| crystal | symmetry | case | measured | method | remark | calculated VBM–CBM gap [eV] |
|---|---|---|---|---|---|---|
| Nb3O8Ru | Immm | lattice parameters set to HfNb3O8 values | - | DFT-r2SCAN | - | 0.00 |
| ordered In0.5Ga0.5N | P3m1 | - | In0.5Ga0.5N (alloy, wurtzite, P63mc): band gap 1.75 eV (film, 295 K, optical absorption) | HSE06@PBE | - | 1.34 |
| Rh2Si2Y | I4/mmm | at 2 GPa | - | revTPSS | - | 0.00 |
| Ba3Sn2 | P43212 | -1% uniaxial strain along [001] | - | PBE0@PBE | doubtful: the k-points may have missed a band edge, or a crossing of bands | 1.45 |
| ordered Sn0.5Ge0.5N | Ima2 | ε_biax = -2.25% in the (001) plane | - | PBE0@PBE | - | 1.74 |
| ordered BaZr0.5Ti0.5O3 | Fm-3m | at 20 GPa | BaZr0.5Ti0.5O3 (alloy, Pm-3m) at ambient pressure: band gap 3.3 eV (diffuse reflectance) | DFT-PBE | - | 2.59 |
| Mg4PbSeTe4 | R3m | - | - | DFT (LDA) | - | 1.26 |
| Ag3Cl4Li | C2/m | - | - | r²SCAN+rVV10 | - | 1.96 |
| CaMg2Sb2 | P-3m1 | ε_biax = +1.5% in the (0001) plane | - | HSE06@PBE | - | 1.15 |
| Ge6Si5Sn | Pm | [100] axis strained uniaxially by +0.8% | - | PW91 | - | 0.27 |
| InAl3N4 | P3m1 | at 6 GPa | - | GW (G0W0@PBE) | - | 2.69 |
| aluminium sulphide | R-3c | - | Al2S3 (α, P61): band gap 4.1 eV (300 K) | HSE06@PBE | - | 3.35 |
| AlBN2 | Pmm2 | at 4.5 GPa | - | vdW-DF-C09 | - | 2.66 |
| ordered InSe0.5S0.5 | R3m | - | - | PBE0@PBE | - | 1.57 |
| InAlO3 | R3 | on the lattice of ScAlO3 | - | HSEsol | - | 4.31 |
| ordered In0.5Ga0.5S | P-6m2 | - | - | HSE06@PBE | - | 1.91 |
| CaLiSn2 | F-43m | - | - | DFT-PBE | - | 0.00 |
| CdPbSSe | P3m1 | [11-20] axis strained uniaxially by -0.5% | - | HSE06@PBE | - | 1.01 |
| SnSSe | P3m1 | +1.2% biaxial strain in the (0001) plane | SnSSe (alloy, P-3m1): band gap 1.59 eV (nanostructure, diffuse reflectance) | PBE0@PBE | - | 1.87 |
| scandium mononitride | P63mc | lattice parameters set to InN values | unstrained ScN (Fm-3m): band gap 0.9 eV | DFT-HSE06 | - | 3.94 |
| SiSn | Imm2 | -1.2% biaxial strain in the (001) plane | - | WC | - | 0.00 |
| CoGeNiSi | P21 | ε_biax = -0.8% in the (001) plane | - | DFT-PBE | - | 0.00 |
| LaYTa2O8 | P2 | - | - | PBE0@PBE | - | 6.58 |
| vanadium(IV) selenide | - | sheet, uniaxial Δa/a0 = +1.5%, with a the shortest lattice vector | - | DFT-PBEsol | - | 0.00 |